First-principles data

When cubic AlPtCoTa in F-43m is calculated with r2SCAN-L, the energy of formation is -0.5 eV per atom.
When W2MoSiC4 in P3m1 (P3m1 order with 10% unlike pairs) is calculated with PBEsol, the density of states within about 0.4 eV of the Fermi level is 0.508 states/eV per atom and the energy relative to the P3m1 order with 20% unlike pairs is -34.74 meV/atom.
When TiMnIrGe in F-43m is calculated with MACE-MPA-0+D3(BJ) (machine-learned potential), the volume is 13 Å³ per atom.
When monoclinic W₂N₃I₃ in Pm is calculated with HSE06, the computed band gap is 0.0 eV.
We ran HSE06+D3(BJ) on trigonal Pt₂ZrVS₈ in P3m1 (at 1.5 GPa) and found that its largest spin moment on one atom is 1.264 μB.
When orthorhombic Ti₂ZrCr₂CN₄ in Imm2 is calculated with HSE06, the net moment is 0.5 μB per atom.
When triclinic Cr₃Mo₃W₆C₇N₅ in P1 (+0.5% biaxial strain in the (001) plane) is calculated with r2SCAN, the longest distance from W to its first shell of neighbours is 2.257 Å and the strain normal to the (001) plane is -0.229 %.
We ran PBEsol on tetragonal Ti₅Te₄ in I4/m and found that its volume is 21 Å³ per atom. When it is measured, the volume is 21.65 Å³/atom (diffraction).